Calculated properties

When Si0.5Ge0.5 (diamond-type random alloy, Fd-3m) is measured, the highest zone-centre phonon is 490 cm⁻¹ (film, 300 K, Raman scattering). At the SCAN level, ordered Si0.5Ge0.5 in #51 (at 3 gigapascals) (remark: without LO-TO splitting) shows a highest-frequency Γ mode without LO–TO splitting of 513 1/cm.
At the PET-OMat-S (machine-learned potential) level, NbFeP in #216 (remark: without LO-TO splitting) shows a highest-frequency Γ mode without LO–TO splitting of 313 1/cm.
According to GGA-PBE, AlB2-type titanium diboride in #191 (remark: without LO-TO splitting) has a highest-frequency Γ mode without LO–TO splitting of 884 1/cm.
According to GGA-PBE, CdZrCSe in #156 (+2% strain along the [0001] axis, no transverse cell relaxation) (remark: without LO-TO splitting) has a highest-frequency Γ mode without LO–TO splitting of 728 1/cm.
At the MACE-MPA-0 (machine-learned potential) level, ordered LiCoP0.25As0.75 in #38 (remark: without LO-TO splitting) shows a highest-frequency Γ mode without LO–TO splitting of 330 1/cm.
As measured, unstrained BP (zinc blende, F-43m) has a highest zone-centre phonon of 794 cm⁻¹ (300 K, Raman scattering). According to DFT-LDA, boron phosphide in #187 ((0001) in-plane biaxial strain of +2%, no out-of-plane cell relaxation) (remark: without LO-TO splitting) has a highest-frequency Γ mode without LO–TO splitting of 921 1/cm.
At the PBE+D3 level, Bi2S3 in R-3m (remark: without LO-TO splitting) shows a highest-frequency Γ mode without LO–TO splitting of 263 1/cm.
When unstrained Te (crystalline tellurium, P3121) is measured, the highest zone-centre phonon is 142 cm⁻¹ (Raman scattering). According to PET-OMat-S+D3(BJ) (machine-learned potential), trigonal tellurium ((0001) in-plane biaxial strain of -2.25%, no out-of-plane cell relaxation) (remark: without LO-TO splitting) has a highest-frequency Γ mode without LO–TO splitting of 140 1/cm.
According to rigid-ion Morse (force field), ordered Sr0.5Ca0.5SnO3 in #123 (remark: without LO-TO splitting) has a highest-frequency Γ mode without LO–TO splitting of 836 1/cm.
Experimentally, HfO2 (P21/c) has a highest zone-centre phonon of 773 cm⁻¹ (Raman scattering). According to GGA-PBEsol, rutile hafnium oxide in #136 (remark: without LO-TO splitting) has a highest-frequency Γ mode without LO–TO splitting of 799 1/cm.
At the r2SCAN meta-GGA level, a sheet of HfS2 (on the lattice of PtS2) (remark: without LO-TO splitting) shows a highest-frequency Γ mode without LO–TO splitting of 348 1/cm.
According to GGA-PBEsol, Ge3C in #156 (remark: without LO-TO splitting) has a highest-frequency Γ mode without LO–TO splitting of 610 1/cm.
According to GGA-PBEsol, ordered NaBr0.75Cl0.25 in #221 (at 0.5 gigapascals) (remark: without LO-TO splitting) has a highest-frequency Γ mode without LO–TO splitting of 174 1/cm.
At the GGA-PBEsol level, TiGeO4 in #65 ((010) biaxial strain, ε = +1%) (remark: without LO-TO splitting) shows a highest-frequency Γ mode without LO–TO splitting of 784 1/cm.
According to r2SCAN+D3(BJ), ordered Na2S0.5Se0.5 in #123 ((001) biaxial strain, ε = +2%) (remark: without LO-TO splitting) has a highest-frequency Γ mode without LO–TO splitting of 247 1/cm.
At the GGA-PBEsol level, hexagonal vanadium diboride (remark: without LO-TO splitting) shows a highest-frequency Γ mode without LO–TO splitting of 945 1/cm.
At the PET-OMat-S+D3(BJ) (machine-learned potential) level, antimony sulfobromide in #62 (remark: without LO-TO splitting) shows a highest-frequency Γ mode without LO–TO splitting of 315 1/cm.
At the PET-MAD-S 1.6+D3(BJ) (machine-learned potential) level, ordered SnSe1.25S0.75 in #156 (remark: without LO-TO splitting) shows a highest-frequency Γ mode without LO–TO splitting of 314 1/cm.
At the EAM (force field) level, TaW2Co2 in #139 (remark: without LO-TO splitting) shows a highest-frequency Γ mode without LO–TO splitting of 224 1/cm.
As measured, ZnTe (F-43m) has a highest zone-centre phonon of 176.8 cm⁻¹ (inelastic neutron scattering at room temperature). According to PBE+D3(BJ), ZnTe in F-43m (remark: without LO-TO splitting) has a highest-frequency Γ mode without LO–TO splitting of 182 1/cm.
At the PET-OMat-S (machine-learned potential) level, ordered Cd0.8Zn0.2S0.4Te0.6 in #160 (remark: without LO-TO splitting) shows a highest-frequency Γ mode without LO–TO splitting of 270 1/cm.
According to GGA-PBE, 2H-silver (remark: without LO-TO splitting) has a highest-frequency Γ mode without LO–TO splitting of 153 1/cm.
At the DFT-LDA level, a nanosheet of BiSbTe3 (remark: without LO-TO splitting) shows a highest-frequency Γ mode without LO–TO splitting of 173 1/cm.
According to GGA-PBE, GaAlBi2 in P-4m2 (on the lattice of GaAlSb2) (remark: without LO-TO splitting) has a highest-frequency Γ mode without LO–TO splitting of 308 1/cm.
According to GGA-PBEsol, ordered Si0.5Ge0.25Sn0.25 in #156 (remark: without LO-TO splitting) has a highest-frequency Γ mode without LO–TO splitting of 430 1/cm.
At the PET-MAD-S 1.6 (machine-learned potential) level, InAlAsSb in Pmm2 (remark: without LO-TO splitting) shows a highest-frequency Γ mode without LO–TO splitting of 327 1/cm.
According to SevenNet-0+D3(BJ) (machine-learned potential), KLaHf2O6 in #38 (remark: without LO-TO splitting) has a highest-frequency Γ mode without LO–TO splitting of 766 1/cm.
At the GGA-PBEsol level, ordered SnSe0.75S0.25 in #221 (at the lattice parameters of Pb4Se3S) (remark: without LO-TO splitting) shows a highest-frequency Γ mode without LO–TO splitting of 91 1/cm.
At the GFN1-xTB (tight binding) level, ordered In0.5Ga0.5P0.5As0.5 in #156 ((0001) biaxial strain, ε = -2.4%) (remark: without LO-TO splitting) shows a highest-frequency Γ mode without LO–TO splitting of 336 1/cm.
According to r2SCAN meta-GGA, ScPb2SbO6 in Fm-3m (remark: without LO-TO splitting) has a highest-frequency Γ mode without LO–TO splitting of 802 1/cm.
According to GGA-PBEsol, InBSb2 in #160 (remark: without LO-TO splitting) has a highest-frequency Γ mode without LO–TO splitting of 514 1/cm.
According to PET-OMat-S (machine-learned potential), TaNiGeSi in #6 (remark: without LO-TO splitting) has a highest-frequency Γ mode without LO–TO splitting of 370 1/cm.